* trigonal HfMo2O8 (hafnium molybdate) (P-3m1): HSE06+D3 maximum phonon frequency at Γ (simulation cell) 1054 1/cm
* tetragonal Mo2Ge (P4/nmm): HSE06 volume 15 Å³ per atom
* CrCo2Al (Fm-3m), -1% biaxial strain in the (001) plane: optB88-vdW magnetic moment per atom 0.7 μB/atom [measured: unstrained CrCo2Al (Fm-3m): saturation moment per atom = 0.388 μB (at 4.2 or 5 K)]
* NiAs-type niobium monosulfide (P6_3/mmc): LAK density of states N(E) averaged over approximately E_F ± 0.2 eV 0.681 states/eV per atom, mean magnitude of the group velocity on the Fermi surface 5.275 10⁵ m/s
* rhombohedral Zr3TiSe8 (R-3m): r2SCAN+D3(BJ) ρ 5.204 g/cm^3, mean nearest-neighbour distance 2.623 angstrom, a-axis length 7.465 angstrom, lattice constant c 18.91 angstrom, avg. NN distance at the Se site (3 neighbors) 2.656 angstrom
* orthorhombic TaPt2 (Cmcm): PBEsol volume 16 Å³ per atom [measured: volume = 15.90 Å³/atom (diffraction)]
* TaNb5In2 (I4/mmm): HSE06 (remark: without LO-TO splitting) highest phonon wavenumber at q = 0 (without LO–TO splitting) 240 1/cm
* MnRh2Ti (Fm-3m): PBEsol magnetic moment per atom 1.2 μB/atom
* trigonal VTa3Nb2C6 (P3m1): PBEsol bulk modulus 330 GPa
* tetragonal Pb2CGe (I-42d): MS2 (remark: doubtful: it includes the strain energy of another functional's geometry) formation enthalpy 1.0 eV/atom
* orthorhombic K2Cu2SSe (Amm2): TASK (remark: doubtful) hole effective mass (harmonic mean over directions) 0.671 m_e
* cubic Mg3HgSe4 (P-43m), +0.8% isotropic strain within the (111) plane: HSE06 calculated bandgap energy 2.2 eV
* orthorhombic MgPb4Se4S (Immm): r2SCAN bulk modulus 53 GPa
* rhombohedral CsRbHCl (R3m): r2SCAN (remark: doubtful) hole effective mass (harmonic mean over directions) 6.693 m_e
* tetragonal CaTa2O6 (calcium metatantalate) (P4/mmm): PBEsol (remark: doubtful) electron effective mass m* 0.40 m_e
* scheelite-type ScVO4 (I41/a): PBEsol bulk modulus 172 GPa [measured: ScVO4 (zircon, I41/amd): bulk modulus = 178 GPa (300 K, high-pressure powder XRD)]
* rhombohedral Hg4ZnSeTe4 (R3m): PET-OMAD-S (machine-learned potential) volume 32 Å³ per atom
* orthorhombic SrSnO3 (strontium stannate) (Cmcm), under uniaxial strain of -1.6% in the [100] direction: HSE06 calculated bandgap energy 4.2 eV [measured: unstrained SrSnO3 (Pnma): band gap = 3.9 eV (powder, 295 K, UV-Vis-NIR reflectance)]
* NbW2MoC4 (Cmm2): r2SCAN electron-phonon coupling parameter 0.419, electron MFP at room temperature 8.095 nm
* cubic Pt6CuSb (Fm-3m): PBEsol lowest zone-center optical phonon frequency (negative if imaginary) 27.83 1/cm, electron-phonon coupling parameter 0.344, electron MFP at room temperature 6.659 nm
* zircon-type hafnium silicate, uniaxially strained by +1.5% along [001], zero transverse strain: B3PW91 calculated minimum direct band gap 7.788 eV, ΔE vs. the undeformed cell 3.419 meV per atom, uniaxial stress (tension positive) 7.173 GPa
* monoclinic V3GaO8 (Cm): r2SCAN volume 11 Å³ per atom
* Cu3VS3Se (R3m), -0.75% uniaxial strain along [11-20]: WC calculated minimum direct band gap 1.341 eV
* Rb2CaPbO4 (P2/m): r2SCAN hole effective mass (harmonic mean over directions) 1.465 m_e, maximum phonon frequency at Γ (simulation cell) 461.7 1/cm